First-principles data

Crystal & Symmetry & System & Theory & Remark & Result & experimental value \\
\hline
alpha-rhombohedral B & - & -2% biaxial strain in the (0001) plane & r²SCAN+rVV10 & - & calculated minimum direct band gap 1.531 eV & B (amorphous): smallest direct gap = 1.38 eV (film, from spectral dependence of imaginary permittivity, optical constants) \\
tetragonal ordered Hf0.5Ti0.5N & P4/nmm & 2 + 2 superlattice & DFT (PBEsol) & - & ΘD (elastic) 625.2 K & - \\
hexagonal cobalt telluride CoTe & P63/mmc & - & DFT (r2SCAN) & - & volume per atom 17.2 A^3/atom & - \\
WMoC & I41md & - & DFT (r2SCAN) & - & min. optical phonon freq. at Γ (imag. as negative) 120.8 cm^-1 & - \\
InAl2Sb2As & I-4m2 & - & PBE+D3(BJ) & doubtful: it includes the strain energy of another functional's geometry & heat of formation -0.13 eV/atom & - \\
rock-salt BaS & Fm-3m & +1% biaxial strain in the (001) plane, other dimensions held & r²SCAN+D3(BJ) & - & directional harmonic mean hole mass ⟨1/mh*⟩⁻¹ 0.600 m_0; E_strained − E_unstrained 1.961 meV per atom; average in-plane normal stress (+ tensile, − compressive) 1.141 GPa & - \\
hexagonal lanthanum telluride LaTe & P63/mmc & - & DFT (PBEsol) & - & calculated density 6.641 g/cm³; mean distance to the closest neighbouring atom 3.227 Å; a 4.388 Å; c lattice constant 7.994 Å; avg. NN distance at the Te site (6 neighbors) 3.227 Å & LaTe (cubic, Fm-3m): density = 6.68 g/cm³ (theoretical density) \\
cubic intermetallic LiPt3 & Pm-3m & - & DFT-LDA & - & calculated Eg 0.00 eV & - \\
L12 PtCu3 & - & - & PET-OMAD-S (machine-learned potential) & without LO-TO splitting & highest optical phonon frequency at Γ 234 cm^-1 & - \\
hexagonal Li3P & P63/mmc & +1.5% biaxial strain in the (11-20) plane, other dimensions held & PBE+D3 & - & directional harmonic mean hole mass ⟨1/mh*⟩⁻¹ 0.626 m_0; E_strained − E_unstrained 2.213 meV per atom; average in-plane normal stress (+ tensile, − compressive) 1.611 GPa & - \\
rhombohedral gallium aluminum oxide GaAlO3 & R3m & +0.5% biaxial strain in the (0001) plane & HSE06@PBE & - & calculated minimum direct band gap 3.613 eV & GaAlO3 (alloy, R-3c): band gap = 6.45 eV (film, XPS energy-loss onset) \\
Nb2CSi & P-6m2 & - & DFT (PBEsol) & - & min. optical phonon freq. at Γ (imag. as negative) 160.1 cm^-1; basal-plane ρe-ph at room temperature 39.61 uOhm cm; e-ph resistivity at room temperature (I ∥ c) 79.33 uOhm cm; dimensionless electron–phonon coupling λel-ph 0.437; electron MFP at room temperature 4.274 nm & - \\
tetragonal intermetallic CoAl & P4/mmm & on the lattice of TiAl & DFT (PBEsol) & - & Drude ħω_p (c-axis component) 5.955 eV; product of resistivity and electron mean free path, averaged over directions 7.846 10⁻¹⁶ Ω m²; ρ0λ within the basal plane 8.753 10⁻¹⁶ Ω m²; bulk resistivity × MFP, c direction 6.499 10⁻¹⁶ Ω m² & - \\
rock-salt LaSb & Fm-3m & - & DFT (PBE) & - & volume per atom 35.3 A^3/atom & volume = 34.17 Å³/atom (diffraction) \\
trigonal calcium aluminum germanide CaAl2Ge2 & P-3m1 & - & DFT (r2SCAN) & - & N(E) within ~0.2 eV of EF 0.061 states/eV per atom & - \\
wurtzite ZnO & P63mc & +1.2% biaxial strain in the (0001) plane & PET-MAD-S 1.6 (machine-learned potential) & - & E_strained − E_unstrained 2.336 meV per atom; average in-plane normal stress (+ tensile, − compressive) 2.621 GPa & - \\
tetragonal Cs2SnBr5Cl & I4mm & - & PET-OMat-S (machine-learned potential) & - & volume per atom 39.1 A^3/atom & - \\
rhombohedral GaBAsSb & R3m & +2.4% biaxial strain in the (0001) plane & HSE06@PBE & - & calculated minimum direct band gap 1.179 eV & - \\
α-quartz BeF2 & P3121 & - & DFT (r2SCAN) & doubtful & volume per atom 10.8 A^3/atom & volume = 11.21 Å³/atom (100 K, diffraction) \\
γ-CuI & F-43m & - & DFT (PBE) & - & volume per atom 28.4 A^3/atom & volume = 29.08 Å³/atom (diffraction) \\
hexagonal sodium niobium sulfide NaNbS2 & P63/mmc & -0.5% uniaxial strain along [0001] & PET-OMat-S+D3(BJ) (machine-learned potential) & - & mean κ_lat (T = 300 K) 14.13 W m-1 K-1; basal-plane (⊥ c) lattice thermal conductivity at room temperature 17.82 W m-1 K-1; c-axis phonon thermal conductivity κph at room temperature 6.747 W m-1 K-1; mean phonon thermal conductivity κph at room temperature, excluding phonon-isotope scattering 14.20 W m-1 K-1 & - \\
hexagonal rubidium oxide RbO & P63/mmc & - & SCAN & - & calculated minimum direct band gap 2.826 eV & - \\
trigonal ordered Mg0.5Cd0.5S & P3m1 & - & PBE+D3(BJ) & - & volume per atom 23.6 A^3/atom & - \\
tetragonal lithium gallium sulfide LiGaS2 & I-42d & - & PBE0 & - & calculated minimum direct band gap 5.003 eV & LiGaS2 (Pna21): band gap = 4.15 eV \\
B32 LiGa & - & -1% biaxial strain in the (001) plane & DFT (PBEsol) & - & min. optical phonon freq. at Γ (imag. as negative) 175.3 cm^-1 & - \\
orthorhombic lithium carbide LiC & Immm & - & DFT-LDA & - & volume per atom 10.8 A^3/atom & volume = 11.99 Å³/atom (diffraction) \\
cubic intermetallic TiRuAl2 & F-43m & - & DFT (PBE) & - & volume per atom 14.6 A^3/atom & - \\
cubic intermetallic Li2MgTl & Fm-3m & - & DFT (PBEsol) & - & volume per atom 18.5 A^3/atom & volume = 19.68 Å³/atom (diffraction) \\
rhombohedral AlBNAs & R3m & - & SCAN & - & CBM effective mass 0.35 m_0 & - \\
GaAl2N3 & I4/mmm & -2.25% biaxial strain in the (100) plane, other dimensions held & DFT (PBE) & - & CBM effective mass 0.47 m_0 & - \\
zinc blende AlP & - & +2.4% biaxial strain in the (001) plane & DFT (PBE) & - & calculated Eg 1.33 eV & unstrained AlP (F-43m): band gap = 2.45 eV (300 K, indirect) \\
tetragonal ordered Ge0.75Si0.25 & P-4m2 & -1.5% biaxial strain in the (001) plane & MACE-MPA-0 (machine-learned potential) & - & volume per atom 22.1 A^3/atom & - \\